Simulation summary

Within r²SCAN, ordered HfTa0.5Nb0.5C2 [#123] is found to have an E_f of -0.94 eV per atom.
Within MS2, ordered Sc0.5In0.5N [#123] is found to have an E_f of -0.88 eV per atom.
rock-salt PbSe [Fm-3m] was studied in GGA-PBEsol, where its E_f equals -0.55 eV per atom. When it is measured, the formation enthalpy is -23.9 kcal/mol, or -0.518 eV/atom (298 K).
Heusler TiRu2Al was studied in GGA-PBEsol, where its E_f equals -0.74 eV per atom.
Within DFT-LDA, Li2AlGaTe4 [I-4] is found to have an E_f of -0.64 eV per atom.
K3AgBr4 [#221] was studied in GGA-PBE, where its E_f equals -1.42 eV per atom.
Within GGA-PBE, InBN2 [#115] is found to have an E_f of 0.06 eV per atom.
α-Ta2C [#164] was studied in r²SCAN, where its E_f equals -0.73 eV per atom. When it is measured, the formation enthalpy is -210 kJ/mol (298.15 K).
Within GGA-PBEsol, InGaAlP3 [#44] is found to have an E_f of -0.37 eV per atom.
Within PET-MAD-S 1.6 (machine-learned potential), W3Ag [#221] is found to have an E_f of 0.66 eV per atom.
CaSi2 [I41/amd] was studied in GGA-PBEsol, where its E_f equals -0.42 eV per atom. In the lab, CaSi2 (C12, R-3m) shows a formation enthalpy of -151 kJ/mol, or -0.522 eV/atom (298 K).
MgZn2Se3 [#119] was studied in PW91 (remark: doubtful: it includes the strain energy of another functional's geometry), where its E_f equals -0.90 eV per atom.
Within r²SCAN+D3(BJ)-ATM, Ti3NbN4 [#123] is found to have an E_f of -1.78 eV per atom.
Within r²SCAN+D3(BJ), Al3AsSb2 [#119] (remark: doubtful: it includes the strain energy of another functional's geometry) is found to have an E_f of -0.31 eV per atom.
Rb4Cl3F [#221] was studied in GGA-PBE, where its E_f equals -2.09 eV per atom.
Within PET-OMat-S (machine-learned potential), Al2PAs [R-3m] is found to have an E_f of -0.27 eV per atom.
TiNbN2 [P-6m2] was studied in PET-OMat-S (machine-learned potential), where its E_f equals -1.34 eV per atom.
CdIrSi3 [#107] was studied in GGA-PBE, where its E_f equals -0.15 eV per atom.
Within PET-OMat-S (machine-learned potential), Ga2AlPSb2 [I-4m2] is found to have an E_f of -0.18 eV per atom.
Within MACE-MPA-0 (machine-learned potential), TaVW2 [P4/mmm] is found to have an E_f of -0.04 eV per atom.
Within GGA-PBE, K2Te [#225] is found to have an E_f of -1.03 eV per atom.
Within GGA-PBEsol, TiAgIn2 [#156] is found to have an E_f of 0.09 eV per atom.
rock salt BP was studied in GGA-PBEsol, where its E_f equals 0.54 eV per atom. Measurements on BP (F-43m) find a formation enthalpy of -115 kJ/mol (give or take 0.024, from β-rhombohedral boron and white phosphorus, at 298 K, by fluorine combustion calorimetry).
YB2C2 [#127] was studied in GGA-PBEsol, where its E_f equals -0.50 eV per atom.
Within GGA-PBE, InAuPdSn [P3m1] is found to have an E_f of -0.35 eV per atom.
MoZr2C2N [#156] was studied in PET-OMAD-S (machine-learned potential), where its E_f equals -0.88 eV per atom.
Pt2In3 [#164] was studied in SevenNet-0 (machine-learned potential), where its E_f equals -0.49 eV per atom.
Within r²SCAN, ZrTi2N3 [I4/mmm] is found to have an E_f of -1.89 eV per atom.
Within GGA-PBEsol, TaSiGe2 [R-3m] is found to have an E_f of 0.20 eV per atom.
ZrWN [#129] was studied in GGA-PBEsol, where its E_f equals -0.29 eV per atom.
Within GGA-PBEsol, CaAuAs [#216] is found to have an E_f of -0.72 eV per atom.
Within r²SCAN, D022 TaNi3 [#139] is found to have an E_f of -0.34 eV per atom.